Calculated properties

Q: What does LDA give for UPd2Ga2 (space group I4/mmm)?
A: The average volume per atom is 17 Å³/atom.

Task: estimate the PBEsol result for Hf3Zr5Zn2 (space group Amm2) (lattice fixed to that of Hf3Ti5Zn2).
Answer: calculated E_gap 0.0 eV

Q: What does HSE06 give for Ni4Ag5Cu (space group P4/mmm) (remark: doubtful: it includes the strain energy of another functional's geometry)?
A: The ΔHf is 0.2 eV atom⁻¹.

Q: What does PBEsol give for Ta2Os (space group P-3m1)?
A: The calculated E_gap is 0.0 eV.

Q: What does HSE06 give for RuBiO3 (space group Pm-3m) (on the lattice of CrBiO3)?
A: The calculated E_gap is 0.0 eV.

Task: estimate the HSE06 result for Co2Pd2Cu3 (space group Imm2) (+1% strain applied along the [100] axis).
Answer: total magnetic moment per atom 0.7 μB/atom

Task: estimate the r²SCAN-L result for MgO10 (space group P4/mmm).
Answer: average DOS within approximately ±0.4 eV of the Fermi level 0.830 states/eV per atom

Q: What does PBEsol give for NbMoAl6 (space group P4/mmm) (-3% strain applied along the [001] axis)?
A: The average DOS within approximately ±0.2 eV of the Fermi level is 0.505 states/eV per atom, the strain energy Es is 10.75 meV/atom and the uniaxial normal stress (compression negative) is -7.595 GPa.

Task: estimate the HSE06 result for TiNb2Ru4Al (space group R-3m) (-2% (0001) biaxial strain).
Answer: calculated E_gap 0.0 eV

Q: What does MACE-MPA-0 (machine-learned potential) give for CaAuIn3 (space group I4mm)?
A: The elastic constant C44 is 13.46 GPa, the Hill-averaged Poisson ratio is 0.376, the longitudinal acoustic velocity (polycrystalline average) is 2.931 km s⁻¹, the polycrystalline transverse sound velocity is 1.307 km s⁻¹ and the Debye temperature from elastic constants is 147.6 K.

Task: estimate the PBEsol result for UPdSb2 (space group P4/nmm) (remark: not the ground state).
Answer: D_calc 11.18 g/cc, mean distance to the closest neighbouring atom 2.907 Å, a-axis lattice constant 4.295 Å, c-axis lattice parameter 9.474 Å and ⟨dNN⟩ (Pd site, 12-fold coordination) 2.987 Å

Q: What does PBEsol+DMFT give for V2Sn3Se10 (space group P-3m1) (P = 2 GPa)?
A: The largest long-lived d-shell local moment in the paramagnetic state is 1.221 Bohr magnetons, the max. d-shell μ_inst is 2.081 Bohr magnetons and the mass enhancement m*/m is 2.009.

Task: estimate the LDA result for Ti2Cu3Ag3 (space group Pmm2) (-1.2% (001) biaxial strain).
Answer: average DOS within approximately ±0.2 eV of the Fermi level 0.722 states/eV per atom

Task: estimate the LDA result for NpMn2Si2 (space group I4/mmm).
Answer: total magnetic moment per atom 1.3 μB/atom

Task: estimate the MACE-MPA-0 (machine-learned potential) result for Na3TaO4 (space group I-42m).
Answer: lowest ω_opt(Γ) (< 0 if imaginary) 142.6 cm⁻¹

Q: What does r2SCAN give for a sheet of Sb2S3 (antimony trisulfide) (lattice fixed to that of Sb2Se3)?
A: The calculated smallest direct gap is 1.278 eV.

Task: estimate the r2SCAN result for fluorite-type nickel disilicide (-0.75% (001) biaxial strain).
Answer: D_calc 4.905 g/cc, mean distance to the closest neighbouring atom 2.329 Å, shortest Ni–neighbor distance in the first coordination shell 2.329 Å, maximum distance from Ni to its first-shell neighbors 2.329 Å and lattice strain perpendicular to the (001) planes 1.205 %
Measurements on unstrained NiSi2 (Fm-3m) find a density of 4.83 g/cm³.

Q: What does PBEsol give for Hf5MoC6 (space group C2/m)?
A: The ΔHf is -0.9 eV atom⁻¹.

Q: What does PBEsol give for H8Mn3P2O12 (space group P21/c) (remark: not the ground state)?
A: The average volume per atom is 9 Å³/atom.

Task: estimate the PBEsol result for cubic sodium selenoantimonate (P = 1.5 GPa).
Answer: a-axis lattice constant 7.258 Å, D_calc 4.401 g/cc, mean distance to the closest neighbouring atom 2.684 Å, shortest Na–neighbor distance in the first coordination shell 2.990 Å, maximum distance from Na to its first-shell neighbors 2.990 Å and volume change -5.582 %
Experimentally, Na3SbSe4 (I-43m) at ambient pressure has a = 7.48 Å (powder XRD).

Task: estimate the WC result for HfSiO4 (hafnium silicate) (space group Cmmm).
Answer: average volume per atom 10 Å³/atom
In the lab, HfSiO4 (I41/amd) shows a volume of 10.73 Å³/atom (diffraction).

Q: What does r2SCAN give for ZnGa5 (space group Cmmm)?
A: The average DOS within approximately ±0.2 eV of the Fermi level is 0.331 states/eV per atom.

Q: What does PBEsol give for In2Ga5P6Sb (space group R3m) ((0001) in-plane biaxial strain of +2.25%, no out-of-plane cell relaxation)?
A: The calculated E_gap is 0.0 eV.

Task: estimate the PBEsol result for Ti5CrMn6 (space group Immm) (-1.5% uniaxial strain along [010]).
Answer: average DOS within approximately ±0.4 eV of the Fermi level 0.924 states/eV per atom, strain energy Es 3.131 meV/atom and uniaxial normal stress (compression negative) -5.312 GPa

Q: What does PBEsol give for Y4Co2Sn5 (space group C2/m)?
A: The ΔHf is -0.7 eV atom⁻¹.

Q: What does v2-sregTM give for Fe5Sn (space group P-3m1) (-1.5% (0001) biaxial strain)?
A: The total magnetic moment per atom is 1.9 μB/atom.

Q: What does PBEsol give for Ta7Mo (space group P4/mmm) (+2% (001) biaxial strain)?
A: The calculated E_gap is 0.0 eV.

Task: estimate the r2SCAN result for Y2TaCo2 (space group Immm) (-3% biaxial strain in the (001) plane).
Answer: a-axis lattice constant 3.697 Å, lattice constant b 5.320 Å, c-axis lattice parameter 9.446 Å, D_calc 8.521 g/cc, mean distance to the closest neighbouring atom 2.529 Å and shortest Ta–neighbor distance in the first coordination shell 2.415 Å

Q: What does PBEsol give for MgCdZn4S2Se4 (space group P1)?
A: The hole conductivity effective mass (directional harmonic mean) is 0.303 m0.

Q: What does rSCAN give for Ba2OsP2 (space group I4/mmm) (P = 4 GPa)?
A: The total magnetic moment per atom is 0.1 μB/atom.

Task: estimate the r²SCAN-L result for HfPtS4 (space group I41md) (remark: doubtful: it includes the strain energy of another functional's geometry).
Answer: ΔHf -0.8 eV atom⁻¹

Q: What does r²SCAN+D3(BJ)-ATM give for C16H10ZnN4S4 (space group C2) (+1% biaxial strain in the (010) plane)?
A: The average volume per atom is 12 Å³/atom.